Calculated properties

| formula | symmetry | system | method | remark | result | expt. |
|---|---|---|---|---|---|---|
| Al2BIn3Sb6 | P3m1 | - | MACE-MPA-0 (machine-learned potential) | - | elastic constant C44 16.98 GPa; Poisson's ratio (Hill average) 0.321; Vickers hardness (empirical estimate) 2.938 GPa; longitudinal speed of sound in a polycrystal 3.813 km/s; transverse speed of sound in a polycrystal 1.957 km/s; elastic Debye temperature 207.6 K | - |
| AgIn2Sc | Pm-3m | - | DFT-r2SCAN | - | volume 21.3 Å³ per atom | - |
| CoFe2Mn3 | Pm | - | WC | doubtful: it includes the strain energy of another functional's geometry | energy of formation 0.10 eV per atom | - |
| KCdCO3F | P-6m2 | at 6 GPa | DFT-PBEsol | - | volume 13.0 Å³ per atom | KCdCO3F (P-6m2) at ambient pressure: volume = 14.44 Å³/atom (293 K, diffraction) |
| SnGe2SeTe2 | I4/mmm | - | SOGGA11 | doubtful: it includes the strain energy of another functional's geometry | energy of formation -0.23 eV per atom | - |
| ordered Cd0.5Hg0.5S0.5Te0.5 | P3m1 | +1.5% equibiaxial strain in (11-20) | DFT-r2SCAN | - | calculated band gap 0.00 eV | - |
| CuAu-ordered CuInS2 | P-4m2 | +0.8% equibiaxial strain in (001) | DFT-PBEsol | - | volume 20.9 Å³ per atom | unstrained CuInS2 (I-42d): volume = 21.04 Å³/atom (diffraction) |
| Al4In2PSb5 | Cm | -3.6% equibiaxial strain in (001) | MACE-MPA-0 (machine-learned potential) | - | volume 28.7 Å³ per atom | - |
| AsB4Ga2In2P7 | P1 | P1 chemical order, 32% hetero-pairs | DFT-HSE06 | doubtful: a label or description may not fit the structure that was computed | energy of formation -0.18 eV per atom | - |
| FeTe6Ti3 | R-3 | - | PBEsol+DMFT | - | calculated band gap 0.00 eV | - |
| SrCa3Ir2Ag2N2 | Pmna | - | r2SCAN+SOC | - | energy of formation -0.61 eV per atom | - |
| Nb | Im-3m | +1.6% (110) biaxial strain, out-of-plane dimension fixed | DFT-HSE06 | - | calculated band gap 0.00 eV | unstrained Nb (Im-3m): band gap = 0 eV (a metal, no gap) |
| HfNa2O6Ta | P4/mmm | - | LDA (VWN) | - | density of states within about 0.2 eV of the Fermi level 0.552 states/eV per atom | - |
| Al2FeNi5 | I4/mmm | - | PBEsol+DMFT | - | largest lasting moment of a d shell in the paramagnet 2.207 μB; largest instantaneous moment of a d shell 2.499 μB | - |
| Ca2PdPt5Al4 | Cmmm | - | r2SCAN-L | - | energy of formation -1.01 eV per atom | - |
| GeSe | P6_3/mmc | at 2 GPa | N12 | - | density of states within about 0.2 eV of the Fermi level 0.174 states/eV per atom; mean Fermi velocity 6.505 10⁵ m/s | - |
| Pb4S7Zn3 | R3m | - | DFT-PBEsol | - | energy of formation -0.48 eV per atom | - |
| AsBiSe3 | R3m | - | rVV10 | without LO-TO splitting | top optical phonon 199 cm⁻¹ | - |
| Al6CrHf | P4/mmm | - | DFT-HSE06 | - | density of states within about 0.2 eV of the Fermi level 0.248 states/eV per atom; spin polarisation near the Fermi level -33.73 %; largest spin moment on one atom 3.258 μB | - |
| PbU | Pm-3m | - | DFT-HSE06 | - | energy of formation -0.14 eV per atom | PbU (phase not stated): formation enthalpy = -37.6 kJ/mol (298 K) |
| Ag3Au2Mg2Pd5 | Cm | - | TM | - | calculated band gap 0.00 eV | - |
| F12FeMn3Pb2 | C2 | - | DFT-HSE06 | - | net moment 1.06 μB per atom | - |
| Co3CuN | Pm-3m | - | DFT (LDA) | - | net moment 0.46 μB per atom | - |
| CoFe3Pt4 | I4/mmm | - | PBEsol+SOC | not the ground state; doubtful: the run may have ended in a false, metastable or unconverged electronic or spin state | net moment 1.05 μB per atom | - |